[PBE] dolerophanite (Cu₂O(SO₄)): spin moment at the Cu site = 0.52 μB [measured: ordered moment = 0.86 μB (monoclinic dolerophanite, for Cu, 1.5 K, neutron powder diffraction)]
[optB86b-vdW] Re₄Si₇ [Cm]: ΔE_f = -0.4 eV atom⁻¹
[PBE] Cr₂N [P3̄1m]: ΔE_f = -0.4 eV atom⁻¹ [measured: formation enthalpy = -0.395 eV/atom (298 K)]
[HSEsol] α-Bi₂O₃: Debye temperature θ_D = 242 K [measured: Debye temperature = 316 K (α)]
[AM05] marcasite-type RuSb2 [Pnnm]: mean atomic volume = 21 Å3/atom [measured: volume = 21.05 Å³/atom (diffraction)]
[PBE+U] Bi2Mo2O9 [P21/c]: clamped-ion dielectric permittivity ε(∞) = 5.17
[PBE] NaClO₃ [P2₁3]: G_iso = 12.5 GPa, E (polycrystalline average) = 31.6 GPa, orientation-averaged Poisson's ratio = 0.270, C11 = 42.8 GPa, C12 = 13.0 GPa, C13 = 13.0 GPa [measured: shear modulus = 13.8 GPa (cubic, 298 K, Hill average of single-crystal constants, ultrasonic pulse), Poisson's ratio = 0.277 (cubic, 298 K, Hill average of single-crystal constants, resonance), C11 = 49.9 GPa (single crystal, 293 K, ultrasonic), C12 = 14.1 GPa (single crystal, 293 K, ultrasonic)]
[vdW-DF-cx] alpha-Mn₃O₄: C33 = 151 GPa, C44 = 41.1 GPa, C66 = 22.5 GPa